Calculated properties

Within r2SCAN, the (210) surface of SrPd4Sb2 in P42/mnm is found to have a surface energy of 0.9 J/m².

Within PBEsol, AlCu₂BS₄ in I4̄ (temperature: 300) is found to have a lattice thermal conductivity along c at 300 K by the Boltzmann equation in PBEsol of 7.95 W/(m K).

A (001)-oriented surface of HfTl₂Te₃ in P2₁/m was studied in r2SCAN, where its surface energy equals 0.1 J/m².

Within r2SCAN, a (100)-oriented surface of spinel Cr₂HgO₄ is found to have a surface energy of 1.2 J/m².

Within r2SCAN, TaHoCa₂O₆ in P2₁/c (remark: 4f moments left out) is found to have a net moment of 0.0 μB per atom.

Within HSE06, Sc₂O₃ in R3̄c is found to have a calculated least direct gap of 6.18 eV. When Sc2O3 (bixbyite, Ia-3) is measured, the band gap is 6.3 eV.

Within r2SCAN+rVV10, the (201) surface of Sc2SnTe4 in C2/m is found to have a surface energy of 0.4 J/m².

Within r2SCAN, wurtzite-derived BeSiN₂ is found to have a volume of 8 Å³ per atom. As measured, it has a volume of 8.36 Å³/atom (diffraction).

pyrochlore Y₂Ge₂O₇ in Fd3̄m was studied in HSE06, where its calculated least direct gap equals 5.39 eV, its calculated band gap with spin-orbit coupling equals 5.28 eV, its density equals 5.97 g/cm³ and its energy above competing phases equals 11 meV/atom.

Within HSE06, defect chalcopyrite Al₂ZnTe₄ is found to have a lattice thermal conductivity in its best direction at 300 K by the Boltzmann equation in HSE06 of 6.34 W/(m K).

Within r2SCAN, harmonic, Ga₂Y in P6/mmm (element: Ga) is found to have a root-mean-square displacement of Ga along one axis at 298 K by r2SCAN of 0.100 Å.

Within r2SCAN, Ag₇Cu₂ in I4/mmm is found to have a volume of 16 Å³ per atom.

Within r2SCAN+rVV10, Sr₃Si₂As₄ in C2/c is found to have an energy of formation of -1.0 eV per atom.

Within HSE06, CdHg₂MgTe₄ in I4̄2m (temperature: 300) is found to have a lattice thermal conductivity in its best direction at 300 K by the Boltzmann equation in HSE06 of 1.36 W/(m K), a mean lattice thermal conductivity with one isotope of each element at 300 K by the Boltzmann equation in HSE06 of 1.26 W/(m K), a share of the heat-carrying phonons' scattering that is by four-phonon collisions at 300 K by the Boltzmann equation in HSE06 of 28.0 %, a free path beyond which half of the heat is carried at 300 K by the Boltzmann equation in HSE06 of 53.2 nm, a lattice thermal conductivity along a at 300 K by the Boltzmann equation in HSE06 of 1.36 W/(m K) and a lattice thermal conductivity along b at 300 K by the Boltzmann equation in HSE06 of 1.36 W/(m K).

Ag₃Ti in P4/nmm was studied in r2SCAN, where its spin polarisation of the current, negative for the minority spin equals 0.00 %, its lowest plasma frequency of any direction equals 4.59 eV, its highest plasma frequency of any direction equals 5.55 eV, its resistivity times mean free path equals 14.7 10⁻¹⁶ Ω m², its resistivity times mean free path, along the best axis equals 13.8 10⁻¹⁶ Ω m² and its resistivity times mean free path, along the worst axis equals 16.8 10⁻¹⁶ Ω m².

Within r2SCAN, ReO3-type ScF₃ is found to have an energy of formation of -4.3 eV per atom. In experiments on it, the formation enthalpy is -1611.7 kJ/mol, or -4.176 eV/atom (298.15 K).

Within r2SCAN+rVV10, PtK₂S₂ in Immm is found to have an energy of formation of -1.1 eV per atom.

Within r2SCAN+U, NiCu₂O₂ in C2/c is found to have a largest atomic moment of 1.58 μB, a magnetisation of 0.00 T and a lead of parallel spins over the best other order of -2 meV per magnetic atom.

ScDyCaSe₄ in P2/m was studied in HSE06 (remark: 4f levels left out), where its calculated band gap equals 1.9 eV.

Ti₉GeO₂₀ in C2/m was studied in r2SCAN, where its net moment equals 0.0 μB per atom.

Within r2SCAN, for the best-conducting or the mean polarisation, Ga₂MoTi₃ in P3̄m1 (remark: above a zero of ε1 at 0.29 eV that is too damped to count) is found to have an energy of the lowest plasmon for the best-conducting or the mean polarisation of 18.03 eV.

Within r2SCAN+rVV10, Bi₂SbSe₄ in C2/m is found to have a plasma frequency along a of 2.04 eV, a plasma frequency along b of 3.14 eV, a plasma frequency along c of 2.09 eV and a highest plasma frequency of any direction of 3.14 eV.

Gd6FeBi2 in P-62m was studied in r2SCAN, where its energy of formation equals -0.6 eV per atom.

Within Meep, on r2SCAN with the gap of HSE06, Zn₂La₂O₅ in Pnma is found to have an efficiency of a flat lens's zone at 365 nm of 65.3 %.

Within r2SCAN+D4, the (010) surface of Bi(N3)3 in P-1 is found to have a surface energy of 0.2 J/m².

Sc3SbSe2 in P-3m1 was studied in r2SCAN, where its width of the hyperbolic range of photon energy equals 0.00 eV, its chroma C* equals 8, its lightness L* equals 64, its redness a* equals 3, its yellowness b* equals 7 and its least plasma energy over polarisations equals 3.30 eV.

hexagonal La₂O₃ was studied in r2SCANh, of the electrons alone, at long wavelengths, where its birefringence equals 0.029 and its refractive index equals 2.059. Experiment gives it a refractive index of 2.03 (at 589 nm).

A (010)-oriented surface of In₃Ag₂Sr in C2/m was studied in r2SCAN, where its surface energy equals 0.7 J/m².

Within r2SCAN+DMFT at 600 K with a fixed double counting, paramagnetic, with an assumed rate for phonons, Mn₅Ge₃ in P6₃/mcm is found to have a resistivity at 600 K by DMFT of 199 μΩ cm and a paramagnet's Seebeck coefficient at 600 K by DMFT of -4 μV/K.

Within r2SCAN, Be₂CaN₂ in I4/mcm is found to have a net moment of 0.0 μB per atom.

Within r2SCAN+rVV10, MgCsSbTe₃ in Cmc2₁ is found to have a density of 4.93 g/cm³, an energy above competing phases of 18 meV/atom and a cohesive energy of 2.93 eV/atom.

HfTi5N5 in C2/m was studied in r2SCAN, where its plasma energy in r2SCAN equals 3.69 eV, its resistivity at 300 K of a square wire 8 nm wide in r2SCAN equals 52.0 μΩ cm, its phonon-limited resistivity at 77 K by Ziman's formula in r2SCAN equals 2.95 μΩ cm, its Drude lifetime of the electrons at 300 K in r2SCAN equals 8.5 fs, its rise of the phonon-limited resistivity with temperature at 300 K equals 0.449 % per K and its ratio of the highest to the lowest resistivity by direction in r2SCAN equals 1.70.